DFT results

DFT-HSE06 gives Be₃Ag₂Te₄ [No. 115] a calculated band gap of 1.74 eV. DFT-HSE06 gives NbCsF₆ [No. 225] a calculated band gap of 7.79 eV. HSE06+D3 predicts that Cd₂SrI₆ [No. 164] has a calculated band gap of 3.39 eV. DFT-HSE06 predicts that ReInSr₂O₆ [No. 14] has a calculated band gap of 1.31 eV. an optimally tuned hybrid with spin-orbit coupling predicts that scheelite LuLiF₄ has a calculated band gap of 13.31 eV. When it is measured, the band gap is 11.0 eV (scheelite). DFT-HSE06 gives TaCuSr₂O₆ [No. 87] a calculated band gap of 2.51 eV. DFT-HSE06 gives K₂O [No. 12] a calculated band gap of 1.23 eV. DFT-r2SCAN gives Ni₆Ge₂P [No. 189] a calculated band gap of 0.00 eV. r2SCAN+rVV10 predicts that As₂Te₃ [No. 8] has a calculated band gap of 0.36 eV. When As2Te3 (C2/m) is measured, the band gap is 1.0 eV (298 K). DFT-PBE predicts that Sc₃BTe [No. 221] has a calculated band gap of 0.00 eV. r2SCAN+rVV10 predicts that Rb₂SiSeS₂ [No. 12] has a calculated band gap of 2.68 eV. r2SCAN+D4 predicts that AuPTe [No. 19] has a calculated band gap of 0.69 eV. DFT-HSE06 predicts that RbKS [P-43m] has a calculated band gap of 3.08 eV. DFT-r2SCAN predicts that RbF3 [R-3m] has a calculated band gap of 2.78 eV. DFT-HSE06 gives NaAgAl2S4 [Pc] a calculated band gap of 3.68 eV. DD-r2SCANH with spin-orbit coupling gives AgF2 [I4/mcm] a calculated band gap of 2.11 eV. Measurements on AgF2 (alpha-AgF2, Pbca) find a band gap of 2.2 eV (ceramic, spectroscopic ellipsometry). GW (G0W0 from r2SCAN) predicts that SnLa₂S₅ [No. 55] has a calculated band gap of 0.70 eV. DFT-PBE predicts that Fe₂KN₂ [No. 139] has a calculated band gap of 0.00 eV. DFT-HSE06 predicts that Ba2Cu3O4Cl2 [I4/mmm] has a calculated band gap of 2.08 eV. DFT-HSE06 predicts that Mo₂NbCsTe₃ [No. 11] has a calculated band gap of 0.23 eV. r2SCAN+U predicts that MnNa₂Cl₄ [No. 131] has a calculated band gap of 4.26 eV. DFT-PBE predicts that DyRbO₂ [No. 166] (remark: 4f levels left out) has a calculated band gap of 3.61 eV. HSEsol predicts that elpasolite BiNaCs₂F₆ [No. 225] has a calculated band gap of 6.34 eV. DFT-PBE gives Ba2LaSc3O8 [P4mm] a calculated band gap of 1.85 eV. DFT-HSE06 predicts that Lu₄Ba₃O₉ [No. 12] has a calculated band gap of 4.25 eV. As measured, Lu4Ba3O9 (R3) has a band gap of 5.64 eV (powder, diffuse reflectance). DFT-HSE06 predicts that BaHg3Se4 [I222] has a calculated band gap of 1.74 eV. DFT-r2SCAN predicts that TiLaLiO₄ [No. 40] has a calculated band gap of 4.62 eV. r2SCAN+U gives TcV₂O₅ [No. 15] a calculated band gap of 0.88 eV. DFT-r2SCAN gives RhPaAs [No. 194] (spin-unpolarized) a calculated band gap of 0.00 eV. DFT-r2SCAN predicts that Li2SrGe [Pmmn] has a calculated band gap of 0.00 eV. DFT-HSE06 predicts that BaCaC₂O₆ [No. 166] has a calculated band gap of 5.92 eV. DFT-r2SCAN predicts that NbNiGa [F-43m] has a calculated band gap of 0.33 eV.